Crystal & Space group & Case & Method & Remark & Result & measured \\
\hline
SnHgSe$_2$ & P4/mmm, tetragonal & external pressure of 1.5 GPa & LAK & - & computed VBM–CBM gap 0.00 eV & - \\
orthorhombic BTO & - & +1.2% biaxial strain parallel to (001) & PBEsol & - & min. optical phonon freq. at Γ (imag. as negative) -167.0 1/cm; one-third of the trace of the high-frequency dielectric tensor 5.979; mean long-wavelength refractive index 2.445 & unstrained BaTiO3 (P4mm): electronic permittivity 5.8 (from n squared); unstrained BaTiO3 (orthorhombic, Amm2): refractive index 2.395 (at 589 nm, least principal value) \\
KZnAs & P6$_3$/mmc, hexagonal & - & SevenNet-l3i5 (machine-learned potential) & - & ΔH$_f$ -0.49 eV/atom & - \\
zinc-blende silicon carbide & - & - & PBEsol & - & V/N 10.5 Å³/atom & volume 10.35 Å³/atom (diffraction) \\
Cs$_2$HfCl$_3$I$_3$ & R3m, rhombohedral & - & GW (G₀W₀@PBE) & - & computed direct band gap 4.989 eV & - \\
CdFeCr2O6 & Pmc21 & - & r2SCAN & - & largest atomic spin magnetic moment 4.070 μB & - \\
NaPO$_3$ (sodium metaphosphate) & R3m, rhombohedral & - & rev-vdW-DF2 & without LO-TO splitting & ω$_{max}$(Γ) 1207 1/cm & - \\
BP (boron phosphide) & - & atomically thin sheet & HSE06@PBE & - & IP 5.34 eV & - \\